When Ga2Al4P3As3 (P-4m2) is calculated with PBEsol, the transverse sound velocity vt of the polycrystalline aggregate is 3.489 km/s and the Debye temperature derived from elastic moduli is 415.2 K.
When Al2GaB2P5 (Cm) (uniaxial [010] strain of +4.5%, laterally clamped) is calculated with HSE06, the theoretical VBM–CBM gap is 1.49 eV.
When Mg4SnTe5 (Immm) is calculated with HSE06, the mean atomic volume is 27.4 Å³ per atom.
We ran PBEsol on ScMg3 (P63/mmc) and found that its 300 K lattice-scattering resistivity in the basal plane is 22.29 micro-ohm cm, its 300 K lattice-scattering resistivity along c is 23.92 micro-ohm cm, its electron-phonon coupling constant λ is 0.321 and its electronic mean free path at T = 300 K is 6.035 nm.
When ZnSiN2 (R3m) (-1% biaxial strain in the (10-10) plane) is calculated with PBEsol on HSE06 bands + spin-orbit coupling, the electron mobility averaged over all directions at 300 K is 485.8 cm²/Vs, the average electron mobility in the strained plane at 300 K is 428.4 cm²/Vs, the out-of-plane electron mobility at 300 K under in-plane strain is 600.6 cm²/Vs, the direction-averaged hole drift mobility at 300 K is 73.86 cm²/Vs, the hole mobility at 300 K averaged over directions in the strained plane is 85.03 cm²/Vs and the μh (300 K, perpendicular to the strained plane) is 51.51 cm²/Vs.
We ran r2SCAN+D3(BJ) on Cd2HgZnSe4 (P3m1) and found that its mh* (harmonic average over directions) is 0.175 m_0.
When LaNi3Cu2 (P6/mmm) (under biaxial strain of +2.4% in the (0001) plane, other dimensions fixed) is calculated with optB88-vdW, the density of electronic states g(E) within roughly 0.2 eV on either side of the Fermi level is 0.617 states/eV per atom, the ΔE vs. the undeformed cell is 13.15 meV atom⁻¹ and the ⟨σ∥⟩ (tension positive) is 5.854 GPa.
When Ni2Ge3O8 (C2/m) is calculated with PBEsol, the mean atomic volume is 10.1 Å³ per atom.
When PtPdAg4 (Pmmm) is calculated with HSE06, the theoretical VBM–CBM gap is 0.00 eV.
We ran r2SCAN on Ag4Hg (Immm) and found that its E_form is 0.02 eV per atom.
We ran r2SCAN on La2CuAsS5 (Ima2) (remark: without LO-TO splitting) and found that its maximum zone-center phonon frequency (no LO-TO splitting) is 382 cm^-1.
We ran PBEsol on MgSc2Pd3 (P4/mmm) and found that its E_form is -0.85 eV per atom.
We ran LDA on HgZnSe2 (P-4m2) (pressure: 6 GPa) and found that its mean atomic volume is 22.7 Å³ per atom.
When ScSeF (C2/m) (+2.25% (001) biaxial strain) is calculated with HSE06+D3, the maximum first-shell F–neighbour separation r_max is 2.196 angstrom and the perpendicular strain ε⊥ along the (001) normal is -2.008 %.
We ran HSE06 on CdZnSeTe (P3m1) (-4.5% (0001) biaxial strain) (remark: without LO-TO splitting) and found that its maximum zone-center phonon frequency (no LO-TO splitting) is 232 cm^-1.
We ran WC on Ga4TeS3Se2 (Cm) (remark: doubtful: the cell and its end members may not have kept one structure) and found that its alloy formation enthalpy from the I41md parent compounds Ga2S2Se and Ga2Te2Se is 0.500 meV atom⁻¹.
We ran r2SCAN+D3(BJ)-ATM on Sc6Pd3LiAg2 (Immm) and found that its E_form is -0.55 eV per atom.
We ran r2SCAN+rVV10 on CdGeI4 (P2/m) and found that its mean atomic volume is 35.9 Å³ per atom.
We ran LDA on Zn3CoN (P4/mmm) (+1% uniaxial deformation along [001]) and found that its density of electronic states g(E) within roughly 0.2 eV on either side of the Fermi level is 0.443 states/eV per atom, its spin polarisation in the vicinity of the Fermi level is -5.09 % and its largest local magnetic moment (spin contribution) is 0.482 μB.
We ran r2SCAN+D3(BJ) on BaRaCaSeO6 (F-43m) and found that its theoretical VBM–CBM gap is 2.98 eV.
When Ag2Na3H5 (C2/m) (using the K2Na3H5 cell parameters) is calculated with r2SCAN, the lowest ω_opt(Γ) (< 0 if imaginary) is -578.8 cm^-1, the average high-frequency dielectric constant is 4.310 and the directionally averaged long-wavelength refractive index is 2.076.
In the lab, TiS2 (C2/m) shows a volume of 39.12 Å³/atom (diffraction). We ran LDA on TiS2 (Pbcn) and found that its mean atomic volume is 17.6 Å³ per atom.
We ran PBEsol on CuBC4N4 (P-43m) (-4.5% uniaxial deformation along [001]) (remark: without LO-TO splitting) and found that its maximum zone-center phonon frequency (no LO-TO splitting) is 2268 cm^-1.
We ran HSE06 on TiPtNiZn (I-4m2) (-2.25% uniaxial deformation along [100]) (remark: without LO-TO splitting) and found that its maximum zone-center phonon frequency (no LO-TO splitting) is 281 cm^-1.
Experiment gives Ge0.875Sn0.125 (alloy, diamond cubic, biaxially strained, Fd-3m) a highest zone-centre phonon of 295 cm⁻¹ (film, 125 K, Raman spectroscopy). When SnGe7 (I-42m) is calculated with LDA (remark: without LO-TO splitting), the maximum zone-center phonon frequency (no LO-TO splitting) is 285 cm^-1.
We ran r2SCAN on V2Ir3Al (P4/mmm) and found that its E_form is -0.71 eV per atom.
We ran PBEsol on CaCoMnGe2 (I-4m2) (+0.5% (001) biaxial strain) and found that its theoretical VBM–CBM gap is 0.00 eV.
When LuLi2GaS4 (I-4) is calculated with r2SCAN, the mh* (harmonic average over directions) is 2.834 m_0.
We ran PBEsol+DMFT on CTi2 (P-3m1) and found that its theoretical VBM–CBM gap is 0.00 eV.
We ran PBEsol on ZnAu2Al (P63/mmc) (remark: without LO-TO splitting) and found that its maximum zone-center phonon frequency (no LO-TO splitting) is 297 cm^-1.
When LiHClBr (Cm) is calculated with PBEsol, the static dielectric constant is 5.1.
When Sn2TiS2Se4 (P-3m1) (+3% (0001) biaxial strain) is calculated with rVV10, the mean atomic volume is 25.4 Å³ per atom.